Simulation summary

Within GGA-PBEsol, substitutional Sb on the Hf site (site 2 of 4) in Hf₆CN₅ (space group P2/m) (dopant: Sb, 8.33%) is found to have a cell parameter a of 5.572 Å, a b lattice parameter of 3.218 Å, a unit-cell edge length c of 7.865 Å, a ⟨dNN⟩ (dopant site, 6-fold coordination) of 2.360 Å and a volume change per atom of 2.427 %.
Substitutional O on the N site (site 2 of 3) in HfTi₄N₅ (space group R3̄m) (1 out of 20) was studied in GGA-PBEsol, where its cell parameter a equals 3.024 Å, its unit-cell edge length c equals 36.91 Å, its ⟨dNN⟩ (dopant site, 6-fold coordination) equals 2.231 Å and its volume change per atom equals 0.111 %.
Within r²SCAN, scheelite SrWO₄ is found to have a cell parameter a of 5.446 Å and a unit-cell edge length c of 11.94 Å. Experimentally, it has a = 5.4 Å (tetragonal).
Within GGA-PBEsol, substitutional Pb on the In site in AuAgIn (space group F4̄3m) (1 out of 8) is found to have a cell parameter a of 6.387 Å, a ⟨dNN⟩ (dopant site, 4-fold coordination) of 2.809 Å and a volume change per atom of 0.874 %.
BaTiO₃ (space group C222₁) was studied in GGA-PBE, where its cell parameter a equals 5.822 Å, its b lattice parameter equals 9.976 Å and its unit-cell edge length c equals 14.10 Å.
Within GGA-PBE, ScCu₂InO₄ (space group P3̄m1) is found to have a cell parameter a of 3.289 Å and a unit-cell edge length c of 11.56 Å.
Within GGA-PBE, substitutional Zn on the Ag site in BaAgAs (space group P6₃/mmc) (1 out of 8) is found to have a cell parameter a of 4.632 Å, a unit-cell edge length c of 9.186 Å, a ⟨dNN⟩ (dopant site, 3-fold coordination) of 2.592 Å and a volume change per atom of -0.210 %.
Within PBE+D3(BJ), N substituting for S (site 1 of 3) in Sn2S3Se (space group P3m1) (1 in 12) is found to have a cell parameter a of 3.692 Å, a unit-cell edge length c of 11.57 Å, a ⟨dNN⟩ (dopant site, 3-fold coordination) of 2.226 Å and a volume change per atom of -2.157 %.
NiSe₂ (space group Pa3̄) was studied in GGA-PBEsol, where its cell parameter a equals 5.833 Å. When it is measured, a = 5.991 Å (penroseite).
In substituting for Ge (site 5 of 7) in Ge7Sn (space group P3m1) (3.57% In) was studied in GGA-PBEsol, where its cell parameter a equals 4.105 Å, its unit-cell edge length c equals 13.51 Å, its ⟨dNN⟩ (dopant site, 4-fold coordination) equals 2.573 Å and its volume change per atom equals 1.315 %.
Within GGA-PBEsol, monoclinic YNbO₄ is found to have a cell parameter a of 6.994 Å, a b lattice parameter of 10.90 Å, a unit-cell edge length c of 5.055 Å, a crystal density of 5.637 g/cm³, an average nearest-neighbor distance ⟨dNN⟩ of 1.952 Å and a conventional unit cell angle β of 131.3 deg. Experiment gives it a = 7.645, b = 10.999, c = 5.317 Å (structure refinement by Weitzel & Schröcke, on the paper's own axes) and a density of 5.57 g/cm³ (β-fergusonite, calculated from cell).
InBTeF₄ (space group F4̄3m) was studied in GGA-PBE, where its cell parameter a equals 7.723 Å.
Within GGA-PBEsol, Sr₂AuC (space group Cmcm) is found to have a cell parameter a of 4.014 Å, a b lattice parameter of 19.32 Å, a unit-cell edge length c of 5.013 Å, a crystal density of 6.563 g/cm³, an average nearest-neighbor distance ⟨dNN⟩ of 2.680 Å and a smallest interatomic separation of 2.530 Å.
Pb2SSe (space group P4/nmm) was studied in r²SCAN, where its cell parameter a equals 4.302 Å and its unit-cell edge length c equals 12.15 Å.
Within GGA-PBE, substitutional Bi on the Te site (site 1 of 4) in Pt₃Se₂Te₄ (space group Cm) (dopant: Bi, 8.33%) is found to have a cell parameter a of 12.76 Å, a b lattice parameter of 4.008 Å, a unit-cell edge length c of 8.833 Å, a ⟨dNN⟩ (dopant site, 3-fold coordination) of 2.800 Å and a volume change per atom of 1.047 %.
Ir substituting for Co in ZrCo2 (space group Fd-3m) (1 in 16) was studied in GGA-PBEsol, where its cell parameter a equals 6.832 Å, its ⟨dNN⟩ (dopant site, 6-fold coordination) equals 2.472 Å and its volume change per atom equals 1.593 %.
Pb₅Se₂Te₃ (space group C2/m) was studied in GGA-PBEsol, where its cell parameter a equals 14.09 Å, its b lattice parameter equals 6.327 Å, its unit-cell edge length c equals 9.965 Å, its crystal density equals 8.329 g/cm³, its average nearest-neighbor distance ⟨dNN⟩ equals 3.086 Å and its conventional unit cell angle β equals 134.9 deg.
Within r²SCAN, BaS₂ (space group C2/c) is found to have a cell parameter a of 9.354 Å, a b lattice parameter of 4.785 Å and a unit-cell edge length c of 9.074 Å. Experimentally, it has a = 9.299, b = 4.736, c = 8.993 Å (diffraction, on the paper's own axes).
Substitutional Nb on the Zr site in m-ZrO₂ (1 out of 8) was studied in GGA-PBEsol, where its cell parameter a equals 5.118 Å, its b lattice parameter equals 5.185 Å, its unit-cell edge length c equals 5.307 Å, its ⟨dNN⟩ (dopant site, 7-fold coordination) equals 2.111 Å and its volume change per atom equals -0.772 %.
cubic Laves phase MgZn₂ was studied in GGA-PBE, where its cell parameter a equals 7.385 Å.
Within GGA-PBE, substitutional Al on the Si site (next to 1 Co, 6 Ni and 6 Si) in CoNi₃Si₄ (space group R3) (dopant: Al, 6.25%) is found to have a cell parameter a of 6.345 Å, a unit-cell edge length c of 7.796 Å, a ⟨dNN⟩ (dopant site, 13-fold coordination) of 2.598 Å and a volume change per atom of 0.381 %.
Substitutional Al on the In site in Sc₄InN₅ (space group I4/m) (1 out of 4) was studied in r²SCAN, where its cell parameter a equals 7.143 Å, its unit-cell edge length c equals 4.513 Å, its ⟨dNN⟩ (dopant site, 6-fold coordination) equals 2.176 Å and its volume change per atom equals -1.743 %.
Within GGA-PBEsol, substitutional La on the Ba site (site 3 of 3) in 6H-Ba₄Ta₂O₉ (space group P6₃/m) (1 out of 8) is found to have a cell parameter a of 6.068 Å, a unit-cell edge length c of 15.85 Å, a ⟨dNN⟩ (dopant site, 6-fold coordination) of 2.371 Å and a volume change per atom of -3.819 %.
Ba₂SrSi₆ (space group P1̄) was studied in GGA-PBEsol, where its cell parameter a equals 4.020 Å, its b lattice parameter equals 5.138 Å and its unit-cell edge length c equals 10.59 Å.